DFT results

chalcopyrite AgAlSe2 (I-42d) (+2% [001] uniaxial strain) was studied in HSE06, where its computed energy band gap equals 2.31 eV. As measured, unstrained AgAlSe2 (chalcopyrite, I-42d) has a band gap of 2.55 eV.

Ag5Al3 intermetallic (Cmmm) was studied in PBEsol, where its resistivity ρ at 300 K equals 8.9 micro-ohm cm.

Within PBEsol, ordered Cd0.25Zn0.25Hg0.5Se0.25Te0.75 (Cm) is found to have a ΔE_f of -0.29 eV/atom.

Within PET-OMAD-S (machine-learned potential), TiAlSi (P-62m) is found to have a VRH shear modulus G of 64.48 GPa, an E_VRH of 166.0 GPa, an elastic stiffness coefficient c11 of 223.3 GPa, an elastic stiffness coefficient c12 of 100.2 GPa, an elastic stiffness coefficient c13 of 81.77 GPa and an elastic stiffness coefficient c33 of 200.2 GPa.

Within HSE06, MgPb4S5 (R-3m) is found to have a ΔE_f of -0.73 eV/atom.

CaHfP (calcium hafnium phosphide) (P4/nmm) was studied in PBEsol (remark: without LO-TO splitting), where its highest optical phonon frequency at Γ equals 266 cm⁻¹.

LaSc2Ga2N5 (R-3m) (on the lattice of YSc2Ga2N5) was studied in HSE06, where its computed energy band gap equals 0.99 eV.

Within optB88-vdW, NiAs-type BaO (remark: doubtful: the result may have an error that comes from the set-up or the analysis; without LO-TO splitting) is found to have a highest optical phonon frequency at Γ of 438 cm⁻¹. Experimentally, BaO (Fm-3m) has a highest zone-centre phonon of 146 cm⁻¹ (infrared TO mode).